DFT results

* VNi5 (space group C2/m): r2SCAN+rVV10 density of states within about 0.2 eV of the Fermi level 0.988 states/eV per atom
* TiNiGe (space group P-62m, #189), fixed TiPdGe cell: HSE06 hybrid DFT density of states within about 0.2 eV of the Fermi level 0.289 states/eV per atom
* HfNb2VC4 (space group P4/mmm): HISS density of states within about 0.2 eV of the Fermi level 0.354 states/eV per atom
* W2Mo2Al3Pt (space group Cmm2, #35), fixed W2Mo2Ir3Pt cell: DFT (PBEsol) density of states within about 0.2 eV of the Fermi level 0.591 states/eV per atom
* NbNi2Ga (space group Fm-3m, #225), fixed VNi2Ga cell: DFT (PBEsol) density of states within about 0.2 eV of the Fermi level 0.543 states/eV per atom, mean Fermi velocity 3.420 10⁵ m/s, largest spin moment on one atom 0.000 μB
* L12-ordered Fe3Pt, -2.4% (110) biaxial strain: DFT-LDA density of states within about 0.2 eV of the Fermi level 1.295 states/eV per atom, mean Fermi velocity 2.774 10⁵ m/s, spin polarisation near the Fermi level -37.45 %, largest spin moment on one atom 2.566 μB [measured: unstrained Fe3Pt (Pm-3m): ordered moment = 2.7 μB (for Fe)]
* CaZrIr2 (space group P4/mmm, #123), -4.5% (001) biaxial strain: SOGGA (remark: doubtful) density of states within about 0.2 eV of the Fermi level 0.360 states/eV per atom, mean Fermi velocity 7.324 10⁵ m/s
* Ni2AuIn (space group P4/mmm, #123): WC (remark: doubtful: the average over energy may be far from the value at the Fermi level itself, and can even change the other way) density of states within about 0.2 eV of the Fermi level 0.357 states/eV per atom
* CaPdAuZn (space group R3m), on the lattice of CaPdCuZn: DFT (PBEsol) density of states within about 0.2 eV of the Fermi level 0.353 states/eV per atom, mean Fermi velocity 7.674 10⁵ m/s, Drude plasma energy (mean over directions) 5.856 eV, Drude plasma energy (in the basal plane) 6.382 eV, Drude plasma energy (along c) 4.628 eV, resistivity times mean free path, ρλ (mean over directions) 12.57 10⁻¹⁶ Ω m²
* CrIr3 (space group Pm-3m, #221): DFT-LDA density of states within about 0.2 eV of the Fermi level 0.742 states/eV per atom, mean Fermi velocity 5.432 10⁵ m/s, spin polarisation near the Fermi level 35.93 %, largest spin moment on one atom 1.367 μB
* MgSr2Al7 (space group P-4m2), on the lattice of MgLa2Al7: DFT (PBEsol) (remark: doubtful) density of states within about 0.2 eV of the Fermi level 0.254 states/eV per atom
* ZrWCoSi2 (space group I-4m2, #119): DFT (PBEsol) density of states within about 0.2 eV of the Fermi level 0.859 states/eV per atom, spin polarisation near the Fermi level -31.36 %, shear modulus (Hill average) 53.02 GPa, Young's modulus (Hill average) 145.7 GPa, elastic constant C11 230.4 GPa, elastic constant C12 175.3 GPa
* Ca2HfZrP4 (space group P2/m, #10): r2SCAN meta-GGA density of states within about 0.2 eV of the Fermi level 0.103 states/eV per atom
* ZrTi2Te6 (space group P-31m, #162): rVV10 density of states within about 0.2 eV of the Fermi level 0.494 states/eV per atom, shear modulus (Hill average) 18.85 GPa, Young's modulus (Hill average) 47.46 GPa, elastic constant C11 72.04 GPa, elastic constant C12 20.56 GPa, elastic constant C13 17.66 GPa
* Co2N (space group Pnnm): WC density of states within about 0.2 eV of the Fermi level 0.882 states/eV per atom
* MgLu2CoO6 (space group R-3, #148): DFT (PBEsol) density of states within about 0.2 eV of the Fermi level 0.501 states/eV per atom, spin polarisation near the Fermi level -98.87 %, largest spin moment on one atom 0.731 μB